First-principles data

Crystal & Symmetry & Functional & Remark & top zone-centre optical mode [cm^-1] & measured \\
\hline
cubic ScZr$_3$C & Pm$\bar{3}$m & r²SCAN & without LO-TO splitting & 498 & - \\
tetragonal RhNiCd2 & #123 & PBEsol & without LO-TO splitting & 230 & - \\
triclinic KGaSiSeS$_3$ & P1 & PBEsol & without LO-TO splitting & 512 & - \\
tetragonal PdNiCuGa & I$\bar{4}$m2 & MACE-MPA-0 (machine-learned potential) & without LO-TO splitting & 215 & - \\
trigonal SrMg$_2$H$_6$ & P$\bar{3}$1m & vdW-DF-C09 & without LO-TO splitting & 1350 & - \\
CuInSiSe4 & I-4 & r²SCAN & without LO-TO splitting & 415 & - \\
CaFeF6 & R-3 & PBEsol & without LO-TO splitting & 597 & - \\
tetragonal Al$_2$SnSe & I$\bar{4}$2d & PET-OMAD-S (machine-learned potential) & without LO-TO splitting & 339 & - \\
trigonal AuCuAl & P3m1 & PBEsol & without LO-TO splitting & 273 & - \\
tetragonal BaAuInGe$_2$ & I4mm & HSE06 & without LO-TO splitting & 169 & - \\
wurtzite GaP & P63mc & PBEsol & without LO-TO splitting & 366 & GaP (zinc blende, F-43m): highest zone-centre phonon = 367 cm⁻¹ (Raman spectroscopy) \\
trigonal Zr$_6$CO$_2$ & P$\bar{3}$1m & MACE-MPA-0 (machine-learned potential) & without LO-TO splitting & 482 & - \\